DFT results

SnWO$_{5}$ (space group Pm, #6) (-2.4% uniaxial deformation along [100]) was studied in DFT (PBEsol), where its lattice parameter a equals 3.703 angstrom, its cell length b equals 3.778 angstrom, its cell length c equals 6.749 angstrom, its theoretical density equals 6.768 g cm⁻³, its mean nearest-neighbour distance equals 1.902 angstrom and its minimum first-shell distance around Sn equals 1.963 angstrom. Co$_{2}$Ni$_{2}$Al$_{3}$ (space group R$\bar{3}$m, #166) (-1.2% equibiaxial strain in (0001)) was studied in DFT (PBEsol), where its lattice parameter a equals 2.616 angstrom, its theoretical density equals 6.332 g cm⁻³, its mean nearest-neighbour distance equals 2.452 angstrom, its longest Co–neighbour distance in the first coordination sphere equals 2.616 angstrom and its strain component in the direction normal to (0001) equals 0.561 %. HfTiSi$_{2}$O$_{8}$ (space group Pmmm, #47) (-4.5% equibiaxial strain in (010)) was studied in DFT (r2SCAN), where its lattice parameter a equals 2.757 angstrom, its cell length b equals 6.417 angstrom, its cell length c equals 6.115 angstrom, its theoretical density equals 6.301 g cm⁻³, its mean nearest-neighbour distance equals 1.802 angstrom and its minimum first-shell distance around Ti equals 1.802 angstrom. PbZnNCl (space group P3m1, #156) (-1.5% equibiaxial strain in (0001)) was studied in rev-vdW-DF2, where its lattice parameter a equals 3.533 angstrom, its cell length c equals 8.219 angstrom, its theoretical density equals 6.020 g cm⁻³, its mean nearest-neighbour distance equals 2.118 angstrom, its minimum first-shell distance around Cl equals 2.436 angstrom and its longest Cl–neighbour distance in the first coordination sphere equals 2.436 angstrom. AgCu2In (space group F-43m) (at 6 GPa) was studied in DFT (r2SCAN), where its lattice parameter a equals 6.186 angstrom, its theoretical density equals 9.816 g cm⁻³, its mean nearest-neighbour distance equals 2.678 angstrom and its mean distance d$_{avg}$ of the 8 nearest atoms from the In site equals 2.678 angstrom. Within DFT (PBE), rhombohedral barium titanate (-1.5% uniaxial deformation along [0001]) is found to have a lattice parameter a of 5.756 angstrom, a cell length c of 6.991 angstrom, a theoretical density of 5.791 g cm⁻³, a mean nearest-neighbour distance of 2.061 angstrom, a minimum first-shell distance around Ba of 2.787 angstrom and a longest Ba–neighbour distance in the first coordination sphere of 2.940 angstrom. In the lab, unstrained BaTiO3 (P4mm) shows a density of 5.9 g/cm³. In the lab, unstrained BaTiO3 (R3m) shows a = 5.654, c = 6.954 Å (diffraction). Si$_{3}$CO$_{8}$ (space group C2, #5) (-1.5% equibiaxial strain in (001)) was studied in DFT (PBEsol), where its lattice parameter a equals 6.470 angstrom, its cell length b equals 6.462 angstrom, its cell length c equals 6.538 angstrom, its theoretical density equals 2.725 g cm⁻³, its mean nearest-neighbour distance equals 1.521 angstrom and its minimum first-shell distance around O equals 1.384 angstrom. Within DFT (PBEsol), strontium orthoplumbate (Sr$_{2}$PbO$_{4}$) (space group Pbam, #55) (-0.75% uniaxial deformation along [100]) is found to have a lattice parameter a of 6.104 angstrom, a cell length b of 10.13 angstrom, a cell length c of 3.510 angstrom, a theoretical density of 6.833 g cm⁻³, a mean nearest-neighbour distance of 2.281 angstrom and a minimum first-shell distance around Pb of 2.129 angstrom. Experiment gives Sr2PbO4 (orthorhombic Pbam) a = 6.159, b = 10.078, c = 3.502 Å (single crystal, single-crystal X-ray diffraction, on the paper's own axes). wurtzite InSb (space group P63mc) was studied in DFT (PBEsol), where its lattice parameter a equals 4.600 angstrom, its cell length c equals 7.568 angstrom, its theoretical density equals 5.666 g cm⁻³, its mean nearest-neighbour distance equals 2.822 angstrom, its minimum first-shell distance around Sb equals 2.822 angstrom and its longest Sb–neighbour distance in the first coordination sphere equals 2.830 angstrom. Experimentally, InSb (P63mc) has a = 4.571, c = 7.522 Å (nanostructure, X-ray diffraction). Experimentally, InSb (cubic, F-43m) has a density of 5.789 g/cm³ (single crystal, 298 K). CuAu-I ordered InGaAs2 (space group P-4m2) was studied in DFT (PBEsol), where its lattice parameter a equals 4.146 angstrom, its cell length c equals 5.900 angstrom, its theoretical density equals 5.476 g cm⁻³, its mean nearest-neighbour distance equals 2.512 angstrom, its minimum first-shell distance around Ga equals 2.478 angstrom and its longest Ga–neighbour distance in the first coordination sphere equals 2.478 angstrom. ordered NiGe$_{0.5}$Si$_{0.5}$ (space group Pmn2$_{1}$, #31) was studied in DFT (PBE), where its lattice parameter a equals 3.402 angstrom, its cell length b equals 5.331 angstrom, its cell length c equals 5.723 angstrom, its theoretical density equals 6.979 g cm⁻³, its mean nearest-neighbour distance equals 2.322 angstrom and its minimum first-shell distance around Ni equals 2.280 angstrom. Pd$_{2}$NiGe$_{2}$Si (space group P$\bar{4}$m2, #115) was studied in DFT (PBEsol), where its lattice parameter a equals 3.346 angstrom, its cell length c equals 7.745 angstrom, its theoretical density equals 8.519 g cm⁻³, its mean nearest-neighbour distance equals 2.491 angstrom, its minimum first-shell distance around Ge equals 2.554 angstrom and its longest Ge–neighbour distance in the first coordination sphere equals 2.966 angstrom.